Calculated properties

Ti₂N₂S in I4/mmm (on the lattice of Hf2N2S) was studied in SG4 (remark: without LO-TO splitting), where its highest zone-center phonon frequency equals 503 cm-1.
In the lab, BiSbSe2Te (alloy, R-3m) at ambient pressure shows a highest zone-centre phonon of 186.6 cm⁻¹ (5 K, Raman). Within HSE06+D3(BJ), BiSbSe2Te in P21/m (at 3 GPa) (remark: without LO-TO splitting) is found to have a highest zone-center phonon frequency of 204 cm-1.
RuPd5 in P-62m (+1.5% uniaxial strain along [11-20]) was studied in r2SCAN (remark: without LO-TO splitting), where its highest zone-center phonon frequency equals 220 cm-1.
Within r2SCAN, RbAu in Fm3̄m (remark: without LO-TO splitting) is found to have a highest zone-center phonon frequency of 69 cm-1.
Within PBEsol, Ti₆HfAl in P6̄m2 (remark: without LO-TO splitting) is found to have a highest zone-center phonon frequency of 285 cm-1.
CaMg₇O₈ in P3m1 was studied in PBEsol (remark: without LO-TO splitting), where its highest zone-center phonon frequency equals 575 cm-1.
Within r2SCAN, Sc₄Co in I4/m (-0.5% biaxial strain in the (100) plane) (remark: without LO-TO splitting) is found to have a highest zone-center phonon frequency of 235 cm-1.
Experimentally, unstrained SiC (3C (zinc blende), F-43m) has a highest zone-centre phonon of 797.5 cm⁻¹ (292 K, FTIR reflectance). Within GFN1-xTB (tight binding), SiC in C2/m (-1.2% uniaxial strain along [100]) (remark: without LO-TO splitting) is found to have a highest zone-center phonon frequency of 882 cm-1.
Within PBEsol, ordered Mo₀.₇₅W₀.₂₅O₃ in Cm (at 6 GPa) (remark: without LO-TO splitting) is found to have a highest zone-center phonon frequency of 1047 cm-1.
Within LDA, Al₄NAs₂Sb in I4̄ (remark: without LO-TO splitting) is found to have a highest zone-center phonon frequency of 565 cm-1.
Within LDA+SOC, TaO₂ in P3̄m1 (remark: without LO-TO splitting) is found to have a highest zone-center phonon frequency of 600 cm-1.
In the lab, LiCl (Fm-3m) shows a highest zone-centre phonon of 201 cm⁻¹ (film, far-infrared transmission). rocksalt LiCl in Fm3̄m was studied in PET-OMAD-S (machine-learned potential) (remark: without LO-TO splitting), where its highest zone-center phonon frequency equals 198 cm-1.